PET-OMat-S (machine-learned potential) run on tetragonal Si5C3Ge2 in I-4m2 (remark: without LO-TO splitting) finished: top zone-centre optical mode = 686 cm⁻¹
HSE06+D3(BJ) run on black P in Cmce, -0.75% uniaxial strain along [100] finished: mean atomic volume = 17.5 Å3/atom; vs measured: unstrained P (Cmce): volume 19.03 Å³/atom (293 K, diffraction)
rigid-ion Morse (force field) run on magnesium monoxide, +2% uniaxial strain along [001] finished: total energy per atom referenced to zero strain = 2.607 meV per atom, σ (uniaxial, tension positive) = 4.234 GPa
optPBE-vdW run on orthorhombic Ta2Co3Ru3 in Fmmm finished: electronic density of states near the Fermi level (within about 0.4 eV) = 1.139 states/eV per atom, G_H = 119.9 GPa, E_VRH = 311.1 GPa, mixing enthalpy with respect to Pm-3m TaCo3 and Pm-3m TaRu3 = 21.55 meV per atom, ν_VRH = 0.297, v_L (polycrystal) = 5.686 km s⁻¹
PBEsol run on orthorhombic Mn4Zn3GaSi4 in Amm2, on the lattice of Mn4Zn3GaGe4 finished: calculated energy band gap = 0.00 eV
r2SCAN run on tetragonal Ba2VO4 in I4/mmm, +3% biaxial strain in the (100) plane, other dimensions held finished: mean nearest-neighbour distance = 2.168 Å, d_min(V–first shell) = 1.878 Å, distance from vanadium to the furthest atom in its first coordination sphere = 2.077 Å
PBEsol run on hexagonal CaAu5 in P6/mmm finished: out-of-plane (c-axis) ρλ product = 8.843 10⁻¹⁶ Ω m²
HSE06+D3 run on monoclinic Y2H2TeSe3 in Pm finished: highest phonon frequency at q = 0 for the cell used in the calculation = 2408 cm⁻¹, mixing enthalpy with respect to P21/m YHSe2 and P21/m YHTe2 = 25.68 meV per atom
r2SCAN+D3(BJ) run on HfSn2S6 in R-3, at 1.5 GPa finished: calculated E_g^dir = 1.279 eV
r2SCAN+rVV10 run on tetragonal La2PtCuC in P4/mmm, on the lattice of La2CoCuC finished: calculated energy band gap = 0.00 eV
r2SCAN run on hexagonal Ag3Au in P6_3/mmc finished: formation enthalpy = -0.05 eV/atom
HSE06 run on CsNa2InCl6 in R3 finished: mean atomic volume = 29.6 Å3/atom